Simulation summary

| Crystal | Space group | Method | Cell volume per atom [Å³/atom] | expt. |
|---|---|---|---|---|
| rutile SnO2 | P42/mnm | DFT-LDA | 12.2 | volume = 11.92 Å³/atom (diffraction) |